Simulation summary

Calculations on Ti₃Nb₂C₄ (titanium niobium carbide) (C2/m) with r²SCAN (remark: without LO-TO splitting) yield a highest phonon wavenumber at q = 0 (without LO–TO splitting) of 705 cm^-1.
Calculations on ordered Mg₀.₅Hg₀.₅Se (Cm) with r2SCAN+rVV10 (remark: without LO-TO splitting) yield a highest phonon wavenumber at q = 0 (without LO–TO splitting) of 258 cm^-1.
With r²SCAN, we obtain for tetragonal TiPbO₃ (remark: without LO-TO splitting) a highest phonon wavenumber at q = 0 (without LO–TO splitting) of 741 cm^-1. In experiments on it, the highest zone-centre phonon is 626.8 cm⁻¹ (tetragonal perovskite, ceramic, 300 K, unpolarised Raman).
With r²SCAN, we obtain for SrRhF₅ (strontium rhodium fluoride) (C2/c) (remark: has imaginary modes; without LO-TO splitting) a highest phonon wavenumber at q = 0 (without LO–TO splitting) of 588 cm^-1.
Calculations on BaAg₂S₂ (barium silver sulfide) (P3̄m1) with r²SCAN (remark: without LO-TO splitting) yield a highest phonon wavenumber at q = 0 (without LO–TO splitting) of 256 cm^-1.
Calculations on CaMgTe₂ (calcium magnesium telluride) (R3̄m) with r2SCAN+rVV10 (remark: without LO-TO splitting) yield a highest phonon wavenumber at q = 0 (without LO–TO splitting) of 250 cm^-1.
Calculations on Gd2ZnO4 (C2/m) with r²SCAN (remark: without LO-TO splitting) yield a highest phonon wavenumber at q = 0 (without LO–TO splitting) of 683 cm^-1.
With r2SCAN+U, we obtain for V₂Si₂O₇ (Fd3̄m) (remark: without LO-TO splitting) a highest phonon wavenumber at q = 0 (without LO–TO splitting) of 926 cm^-1.
Calculations on Mg2Al2Se5 (P-3m1) with r2SCAN+rVV10 (remark: without LO-TO splitting) yield a highest phonon wavenumber at q = 0 (without LO–TO splitting) of 480 cm^-1.
With r²SCAN, we obtain for ordered Hf₀.₅Ti₀.₅O₂ (I4₁md) (remark: without LO-TO splitting) a highest phonon wavenumber at q = 0 (without LO–TO splitting) of 813 cm^-1.
Calculations on SrTaF₇ (strontium tantalum fluoride) (P2₁/m) with r²SCAN (remark: without LO-TO splitting) yield a highest phonon wavenumber at q = 0 (without LO–TO splitting) of 661 cm^-1.
Calculations on Pb₂TiO₇Se₂ClF (P2₁) with r²SCAN (remark: without LO-TO splitting) yield a highest phonon wavenumber at q = 0 (without LO–TO splitting) of 873 cm^-1.
Calculations on SrAg2Si2 (I4/mmm) with r²SCAN (remark: without LO-TO splitting) yield a highest phonon wavenumber at q = 0 (without LO–TO splitting) of 403 cm^-1.
With r²SCAN, we obtain for Zn₂BaSi₂O₇ (Cmcm) (remark: without LO-TO splitting) a highest phonon wavenumber at q = 0 (without LO–TO splitting) of 1028 cm^-1.
With r²SCAN, we obtain for Li₅SbO₅ (C2/m) (remark: without LO-TO splitting) a highest phonon wavenumber at q = 0 (without LO–TO splitting) of 699 cm^-1.
With r²SCAN, we obtain for Bi₃RuO₇ (bismuth ruthenium oxide) (C222₁) (remark: has imaginary modes; without LO-TO splitting) a highest phonon wavenumber at q = 0 (without LO–TO splitting) of 712 cm^-1.